## Al₄Pt₃PdLa₂ [P-4m2, tetragonal]
r2SCAN results
mean Bader charge (La): 1.61 e
mean Bader charge (Pd): -1.45 e
mean Bader charge (Pt): -2.91 e
mean Bader charge (Al): 1.74 e

## CaSnP [P4/nmm]
r2SCAN+rVV10 results
mean Bader charge (Ca): 1.46 e
mean Bader charge (Sn): 0.10 e
mean Bader charge (P): -1.56 e

## AlRuCoNb [F-43m, cubic]
r2SCAN results
bulk modulus: 215 GPa

## L12 Pt₃Nd
r2SCAN results
volume: 18.2 Å³ per atom
experiment: volume 16.72 Å³/atom (diffraction)

## Ca₂H₃B₅O₁₁ [C2, monoclinic]
r2SCAN results
volume: 9.2 Å³ per atom

## Ag₃TlCs₂Cl₆ [P4/mmm, tetragonal]
r2SCAN+rVV10 results
energy above hull: 83 meV/atom
cohesive energy: 3.02 eV/atom
density: 4.29 g/cm³
formation energy with spin-orbit coupling: -1.228 eV/atom

## AlIrCoSc [F-43m, cubic]
r2SCAN results
states at Fermi level with spin-orbit coupling: 0.12 per eV per atom
cohesive energy with spin-orbit coupling: 5.42 eV/atom

## In₄SbSe₃ [I4/mmm, tetragonal]
r2SCAN+rVV10 results
states at the Fermi level: 0.34 per eV per atom

## ZnCu₅Pd₂ [Pbam, orthorhombic]
r2SCAN results
field gradient Vzz (Pd): -1.84 ×10²¹ V/m²
field gradient's asymmetry (Pd): 0.10
quadrupole coupling size (Pd): 29.3 MHz
highest NQR line (Pd): 8.79 MHz
field gradient Vzz (Zn): 3.68 ×10²¹ V/m²
field gradient's asymmetry (Zn): 0.02

## C₁₀H₁₀BrF₆N₂P [P2₁/c, monoclinic]
r2SCAN+SOC results
valence spin splitting: 0.00 meV
valence spin splitting coefficient α: 0.00 eV Å
conduction spin splitting: 0.00 meV
conduction spin splitting coefficient α: 0.00 eV Å

## MgVF5 [C2/c]
r2SCAN+U results
net magnetic moment: 0.00 μB per atom

## Co2O(CO3)2 [C2]
r2SCAN+U results
formation energy: -1.23 eV per atom

## Ru₄TaY₃ [P4/mmm, tetragonal]
r2SCAN results
interband ε2 (3 eV): 15
interband ε2 (5 eV): 12

## Zn₅CuSc₆ [Cmmm, orthorhombic]
r2SCAN results
field gradient Vzz (Cu): -0.36 ×10²¹ V/m²
field gradient's asymmetry (Cu): 0.14
quadrupole coupling size (Cu): 1.92 MHz
highest NQR line (Cu): 0.965 MHz

## SnCa₃I₂ [Immm, orthorhombic]
HSE06 results
computed least direct gap: 0.71 eV
computed band gap with spin-orbit coupling: 0.51 eV
computed least direct gap with spin-orbit coupling: 0.70 eV

## NOTT-400 (C₁₆H₈O₁₀Sc₂)
r2SCAN+rVV10 results
energy above hull: 170 meV/atom
cohesive energy: 5.89 eV/atom
density: 1.02 g/cm³

## Pd₄SrB [Pnma, orthorhombic]
r2SCAN results
plasma frequency: 3.26 eV
rms Fermi velocity: 5.10 ×10⁵ m/s
resistivity times mean free path: 24.6 ×10⁻¹⁶ Ω m²
lowest plasma frequency: 2.45 eV
highest plasma frequency: 4.15 eV
resistivity times mean free path along best axis: 16.0 ×10⁻¹⁶ Ω m²

## Ti6NiAl2 [P-62m]
r2SCAN results
permittivity at 633 nm (ε1): 1.3
permittivity at 633 nm (ε2): 21

## In₂Pt₂CoSc₅ [P4/mbm, tetragonal]
r2SCAN results
nearest neighbours (Sc–Pt): 2.67 Å
nearest neighbours (Sc–Co): 2.74 Å
nearest neighbours (Pt–In): 3.01 Å

## RhIrGe4 [C2/c]
r2SCAN results
shear modulus: 20.4 GPa
Young's modulus: 58.6 GPa
Poisson ratio: 0.43
density: 9.46 g/cm³
hydrostatic bulk modulus: 147 GPa
universal anisotropy index: 0.12

## Sc5Ru4Pt [P4/mmm]
r2SCAN results
mean Bader basin volume (Sc): 10.0 Å³
mean Bader basin volume (Ru): 22.7 Å³
mean Bader basin volume (Pt): 24.2 Å³

## Ti₃Zn₂O₈ [R-3m, rhombohedral]
r2SCAN results
field gradient Vzz (Zn): 1.88 ×10²¹ V/m²
field gradient's asymmetry (Zn): 0.00
quadrupole coupling size (Zn): 5.53 MHz
highest NQR line (Zn): 1.66 MHz
field gradient Vzz (Ti): 7.17 ×10²¹ V/m²
field gradient's asymmetry (Ti): 0.28

## C₉H₇I₂Mo [P-1, triclinic]
r2SCAN+rVV10 results
mean Bader basin volume (Mo): 14.8 Å³
mean Bader basin volume (C): 10.3 Å³
mean Bader basin volume (H): 6.9 Å³
mean Bader basin volume (I): 44.6 Å³

## Zn₃Fe₂Hf₃ [P-62m, hexagonal]
r2SCAN results
nearest neighbours (Fe–Zn): 2.60 Å
nearest neighbours (Hf–Fe): 2.66 Å